compound	symmetry	system	method	remark	result	experiment
HfZrSe2Te2	P2/m	neutral Zr vacancy, 24-atom cell	PBE+D3(BJ)	-	average nearest-neighbor outward relaxation at the defect site -0.152 Å; maximum change in position of a host atom 0.368 Å	-
L10 FePd(110)	P4/mmm	3.8 Å thick	MACE-MPA-0 (machine-learned potential)	-	E_surf 1.6 J/m2	-
Hf5SnC6	P-62m	-	PET-MAD-S 1.6 (machine-learned potential)	-	formation enthalpy -0.5 eV atom⁻¹	-
MoAl5	P-1	neutral Al vacancy defect (Vac_Al) (next to 9 Al and 3 Mo), 36-atom supercell	DFT-r2SCAN	-	density of electronic states g(E) within roughly 0.4 eV on either side of the Fermi level 0.194 states/eV per atom	-
ordered Mg0.2Zn0.8O	C2/m	-	DFT-r2SCAN	-	calculated direct band gap 2.412 eV	Mg0.2Zn0.8O (alloy, Fm-3m): smallest direct gap 4.73 eV (film, abstract says band gap)
ordered Mg0.5Zn0.5Se	P3m1	neutral Zn vacancy defect (Vac_Zn), 36-atom supercell, referenced to the pure elements	WC	doubtful: it includes the strain energy of another functional's geometry	energy of formation 3.5 eV	-
ordered Hf0.5Zr0.5C	R-3m	neutral C vacancy defect (Vac_C), 28-atom supercell, referenced to the pure elements	DFT-PBEsol	-	energy of formation 1.3 eV	-
AgLi	R-3m	-	DFT (LDA)	-	density of electronic states g(E) within roughly 0.4 eV on either side of the Fermi level 0.279 states/eV per atom	-